Computed values

DFT (r2SCAN) gives RuCoPd2Si8 (space group P2/m) a calculated band gap of 0.00 eV.
DFT-PBEsol gives Al₃Ag (space group R3̄m) (on the lattice of NiAl3) a calculated band gap of 0.00 eV.
DFT (LDA) gives WNbAl6 (space group C2/m) a calculated band gap of 0.00 eV.
In the lab, unstrained Se (P3121) shows a band gap of 1.74 eV. hybrid DFT (HSE06) gives selenium (space group P3₁21) (-2% biaxial strain in the (0001) plane) a calculated band gap of 0.88 eV.
When BN (h-BN, P63/mmc) is measured, the band gap is 6.1 eV. GW (G0W0@PBE) predicts that BN (space group Fmm2) has a calculated band gap of 5.00 eV.
DFT-PBE predicts that In2GaAlP2As2 (space group Pm) (Pm order with 46% unlike pairs) has a calculated band gap of 0.33 eV.
DFT-PBEsol predicts that TiTaCo2Si2 (space group P21/m) has a calculated band gap of 0.00 eV.
In the lab, Cd0.4Zn0.6O (alloy, wurtzite, P63mc) shows an optical gap of 2.95 eV (direct, electrodeposited polycrystalline film, optical transmission). PBE+D3 gives ordered Cd₀.₄Zn₀.₆O (space group R3m) (remark: doubtful: the gap is so narrow that the bands may be crossed or inverted) a calculated band gap of 0.03 eV.
optB88-vdW predicts that GeBiSbSe₄ (space group R3m) has a calculated band gap of 0.22 eV.
DFT-PBEsol predicts that ordered Ga₀.₅Al₀.₅N (space group P3m1) has a calculated band gap of 2.25 eV.
As measured, Ta2O5 (Amm2) has a band gap of 4.0 eV (powder, diffuse reflectance). DFT (LDA) gives tantalum pentoxide (space group Pmmn) a calculated band gap of 2.25 eV.
DFT-PBEsol gives B₂AlN₃ (space group P3m1) a calculated band gap of 3.03 eV.